Simulation summary

[LDA] tetragonal zircon BiVO4 (I4_1/amd): c33 = 304 GPa, c44 = 36.2 GPa, c66 = 8.7 GPa
[rVV10] corundum-type V2O3: c33 = 333 GPa, c44 = 126 GPa, c66 = 82.3 GPa [experimental value: C33 = 332 GPa (trigonal, single crystal, 293 K, ultrasonic), C44 = 80 GPa (trigonal, single crystal, 293 K, ultrasonic)]
[LDA] akimotoite (MgSiO3) (R-3): c33 = 372 GPa, c44 = 111 GPa, c66 = 153 GPa [experimental value: C33 = 382 GPa (ilmenite, single crystal), C44 = 106 GPa (ilmenite, single crystal), C66 = 152 GPa (ilmenite, single crystal)]
[revPBE] A15 Mo3Si (Pm-3n): c33 = 454 GPa, c44 = 109 GPa, c66 = 109 GPa [experimental value: C44 = 130 GPa (single crystal, nanoindentation)]
[PBE] rock-salt ZrN: c33 = 530 GPa, c44 = 117 GPa, c66 = 117 GPa [experimental value: C44 = 138 GPa (295 K, neutron scattering)]
[PBE0] NdPO4 (P2_1/c): c33 = 185 GPa, c44 = 57.1 GPa, c66 = 54.4 GPa
[PBE0] 2H-SnS2 (P-3m1): c33 = 2.7 GPa, c44 = 0.8 GPa, c66 = 43.4 GPa [experimental value: C33 = 39 GPa (2H (also labelled 1T), trigonal berndtite, single crystal, 295 K, rho*v_L^2 from time-domain Brillouin scattering velocity)]
[vdW-DF-cx] NaSi3BO8 (P-1): c33 = 110 GPa, c44 = 54.7 GPa, c66 = 35.3 GPa
[BLYP] alpha-Zr (P63/mmc): c33 = 148 GPa, c44 = 22.3 GPa, c66 = 36.9 GPa [experimental value: C33 = 173 GPa, C44 = 32 GPa (single crystal, ultrasonic), C66 = 36 GPa (hexagonal, single crystal)]
[PBE+D3] L12 Cu3Au (Pm-3m): c33 = 211 GPa, c44 = 83.2 GPa, c66 = 83.2 GPa [experimental value: C44 = 66.3 GPa (single crystal)]
[vdW-DF3-opt2] B2 RuAl (Pm-3m): c33 = 330 GPa, c44 = 126 GPa, c66 = 126 GPa
[r²SCAN+D4] AlB2-type ZrB2: c33 = 449 GPa, c44 = 263 GPa, c66 = 266 GPa [experimental value: C33 = 436 GPa (single crystal, 300 K, rectangular parallelepiped resonance), C44 = 247.5 GPa (single crystal, 300 K), C66 = 255.4 GPa (single crystal, 300 K, rectangular parallelepiped resonance)]
[MS2] Bi2Ge3O9 (P63/m): c33 = 73.2 GPa, c44 = 27.5 GPa, c66 = 44.3 GPa
[optB88-vdW] L12 ZrRh3: c33 = 322 GPa, c44 = 140 GPa, c66 = 140 GPa
[RPBE] pyrochlore Y2Ti2O7: c33 = 316 GPa, c44 = 84.7 GPa, c66 = 84.7 GPa [experimental value: C44 = 97.18 GPa (single crystal, resonant ultrasound spectroscopy)]
[rev-vdW-DF2] geikielite (MgTiO3) (R-3): c33 = 263 GPa, c44 = 79.6 GPa, c66 = 93.8 GPa